DFT results

triclinic Cu₃Nb₂O₈ [P1̄] by DFT-PBEsol (remark: not the ground state) => volume 11.4 Å³/atom
monoclinic HfWO₄ [C2/m] by PET-OMAD-S+D3(BJ) (machine-learned potential) => volume 13.1 Å³/atom
anatase-type zirconium oxide by rigid-ion Morse (force field) => volume 14.2 Å³/atom; vs experiment: ZrO2 (P21/c): volume 11.74 Å³/atom (diffraction)
CdIn4P4Se [R3m] by DFT (r2SCAN) => volume 26.3 Å³/atom
rhombohedral NaTbSe₂ [R3̄m] by DFT-PBEsol => volume 25.1 Å³/atom
SrSnS2 [Cm] by MACE-MPA-0 (machine-learned potential) => volume 27.2 Å³/atom
tetragonal Mn₂Co₄PdPtNi₈ [I4̄2m] by DFT-PBEsol => volume 11.2 Å³/atom
orthorhombic Pt₅Ga₃ [Pbam] by DFT-PBEsol => volume 14.7 Å³/atom; vs experiment: Pt5Ga3 (Cmmm): volume 14.74 Å³/atom (diffraction)